| crystal | space group | system | functional | remark | result | experiment |
|---|---|---|---|---|---|---|
| RhHfSi | #189 | - | MACE-MPA-0 (machine-learned potential) | - | average volume per atom 15.9 A^3/atom | - |
| epsilon-GaTe | #187 | two-dimensional (2D) nanosheet, number of layers: 2 | HSE06@PBE | - | theoretical bandgap 1.57 eV | GaTe (C2/m): band gap = 1.67 eV (nanostructure, 4 layers, room-temperature photoluminescence peak) |
| Ta5ZrC6 | #164 | - | TPSS | - | DOS within ~0.4 eV of EF 0.301 states/eV per atom | - |
| Pt2GeSi(100) surface | #31 | 7.3-Å-thick slab | DFT-LDA | - | DOS within ~0.2 eV of EF 0.404 states/eV per atom | - |
| rhombohedral BiI3 | #148 | - | PBE+D3(BJ) | - | lattice parameter a 7.525 Å; c 20.64 Å; ρ 5.806 g cm⁻³; average nearest-neighbour interatomic distance 3.089 Å; average interlayer spacing 6.878 Å | a = 7.516 Å (BiI3 type), density = 5.8 g/cm³ (hexagonal, 298 K) |
| C | Fd-3m | (111) surface, 6.2 Å film, hydrogen-capped | GGA-PBEsol | - | ionisation energy 3.82 eV | - |
| Al4ZnMgO8 | #8 | - | GGA-PBEsol | - | theoretical largest spacing between adjacent energy levels near the Fermi level 3.086 eV; theoretical E_LUMO − E_HOMO 3.086 eV | - |
| TlCu2Te2 | #139 | Li substitutional on Cu (Li_Cu), site fraction 1/10 | GGA-PBE | - | lattice parameter a 4.052 Å; c 15.62 Å; ⟨dNN⟩ (dopant site, 8-fold coordination) 2.804 Å; ΔV_atom/V_atom 0.911 % | - |
| PbS | P63mc | (11-20) surface, 4.1 Å film | GGA-PBE | - | ionisation energy 4.84 eV | PbS (Fm-3m): ionisation energy = 5 eV (photoemission threshold) |
| Mo2Ti(010) surface | #69 | 11.4-Å-thick slab | GGA-PBE | - | DOS within ~0.2 eV of EF 1.082 states/eV per atom | - |
| TiCr2S4 | #12 | - | GGA-PBEsol | - | average volume per atom 16.0 A^3/atom | - |
| Fe2SrAs2(100) surface | #139 | 6.0-Å-thick slab | GGA-PBE | doubtful | γ_surf 1.09 J m⁻² | - |
| GaIn3As2Sb2 | #160 | neutral In vacancy (V_In) (next to 3 As and 1 Sb), 32-atom supercell, referenced to the pure elements | GGA-PBE | - | ΔEf 2.62 eV | - |
| Sn3GeO8 | #47 | - | HSEsol | - | theoretical largest spacing between adjacent energy levels near the Fermi level 2.451 eV; theoretical E_LUMO − E_HOMO 2.451 eV | - |
| CuAgTi3TeP6O24 | R3 | - | SCAN | doubtful: it includes the strain energy of another functional's geometry | energy relative to the composition-weighted average of Cu2Ti3TeP6O24 and Ag2Ti3TeP6O24 in their R3 forms 5.310 meV atom⁻¹ | - |
| GeSi3 | Pmn21 | (100) surface, 3.9 Å film, hydrogen-capped | GLLB-SC | - | theoretical bandgap 3.22 eV | - |